First-principles data

DFT-LDA run on intermetallic CoZnAl2 (space group Cmcm, orthorhombic) (remark: doubtful: it includes the strain energy of another functional's geometry) finished: formation energy = -0.27 eV atom⁻¹
MACE-MPA-0 (machine-learned potential) run on ordered Sc0.5In0.5N (space group Cm, monoclinic) finished: bulk modulus B0 = 170 GPa
GFN1-xTB (tight binding) run on TiS (space group P-6m2), at 8 GPa finished: mean atomic volume = 14.6 Å³ per atom [measured: TiS (R-3m) at ambient pressure: volume 14.86 Å³/atom (diffraction)]
PBEsol+SOC run on intermetallic CoPt2Pd2 (space group I4/mmm, tetragonal) finished: mean density of states in a window of roughly ±0.2 eV centred on EF = 1.270 states/eV per atom, maximum atom-resolved spin moment = 1.901 μB, maximum on-site orbital magnetic moment (absolute value) = 0.058 μB
PET-OMat-S (machine-learned potential) run on intermetallic CdSc2Zr (space group P4/mmm, tetragonal) finished: mean atomic volume = 23.0 Å³ per atom
AM05 run on barium titanium gallium oxide BaTi2GaO6 (space group Cm, monoclinic) finished: net magnetic moment μ = 0.08 μB/atom
SevenNet-0 (machine-learned potential) run on Li2SnGeO4 (space group Cm, monoclinic) finished: minimum optical phonon frequency ω_min at the Γ point (imaginary modes negative) = 116.6 1/cm
hybrid DFT (HSE06) run on C8H32B6CrO2 (space group P21/c, monoclinic), at 6 GPa (remark: not the ground state; doubtful: the run may have ended in a false, metastable or unconverged electronic or spin state) finished: harmonic average of the effective mass of holes over crystal directions = 7.191 mₑ, maximum atom-resolved spin moment = 1.587 μB
hybrid DFT (HSE06) run on Pb9Sb8S21 (space group C2/c, monoclinic), +2.25% shear strain between [100] and [010] finished: calculated VBM–CBM gap = 2.20 eV [measured: unstrained Pb9Sb8S21 (C2/c): band gap 1.5 eV (powder, diffuse reflectance absorption edge)]
DFT-LDA run on lithium copper gallium telluride LiCuGa2Te4 (space group I-42m, tetragonal) (remark: doubtful: the gap is so narrow that the bands may be crossed or inverted) finished: calculated VBM–CBM gap = 0.09 eV
PET-MAD-S 1.6 (machine-learned potential) run on TaAsP (space group P2/c, monoclinic) finished: bulk modulus B0 = 132 GPa
GFN1-xTB (tight binding) run on NbS2 (space group P63/mmc), -1% uniaxial strain along [11-20] (remark: doubtful: it relaxed to a cell whose proportions differ from the given one's by over 8%) finished: mean density of states in a window of roughly ±0.4 eV centred on EF = 0.912 states/eV per atom, strain energy Es = 0.325 meV per atom, applied uniaxial stress (σ > 0 for tension) = -0.974 GPa
TPSS run on lanthanum aluminum sulfide LaAlS3 (space group R-3c, rhombohedral) finished: calculated direct band gap = 1.652 eV
PBEsol+DMFT run on vanadium germanide V5Ge3 (space group P63/mcm, hexagonal), -1% uniaxial strain along [1-100] finished: largest paramagnetic-state d-shell local moment at long times = 0.615 μB, largest instantaneous d-electron local moment = 2.031 μB, quasiparticle mass enhancement = 1.558
GAM run on intermetallic Co8Ga (space group I4/mmm, tetragonal) finished: formation energy = -0.08 eV atom⁻¹
r2SCAN+rVV10 run on intermetallic Co2Ag3Al3 (space group P4/mmm, tetragonal), at 7.5 GPa (remark: doubtful) finished: μ_orb of the most magnetic element = 0.034 μB
DFT (PBEsol) run on intermetallic Y2MnPt9 (space group I4/mmm, tetragonal), on the lattice of Sc2MnPt9 finished: calculated VBM–CBM gap = 0.00 eV
DFT-LDA run on tantalum chromium tungsten nitride Ta4CrW3N4 (space group I4mm, tetragonal), -1.5% biaxial strain in the (001) plane finished: calculated VBM–CBM gap = 0.00 eV
hybrid DFT (HSE06) run on C13H11Br2N2Sb (space group Cm, monoclinic), +1.6% biaxial strain in the (001) plane, other dimensions held finished: calculated VBM–CBM gap = 2.99 eV
LAK run on lanthanum bismuth selenide La3BiSe2 (space group P-3m1, trigonal) (remark: doubtful: it includes the strain energy of another functional's geometry) finished: formation energy = -1.80 eV atom⁻¹
DFT (PBEsol) run on nickel cobalt ruthenium silicide Ni2Co3RuSi4 (space group C2/m, monoclinic) finished: mean atomic volume = 11.8 Å³ per atom
AM05 run on Sc3RhCu2Ge3 (space group Amm2) (remark: doubtful: it includes the strain energy of another functional's geometry) finished: formation energy = -0.78 eV atom⁻¹
evGW0@r2SCAN run on AgCNS (space group C2/c), +3% uniaxial strain along [100] finished: calculated direct band gap = 4.248 eV
LAK run on copper chromium telluride CuCrTe2 (space group Cm, monoclinic) (remark: not the ground state) finished: net magnetic moment μ = 0.00 μB/atom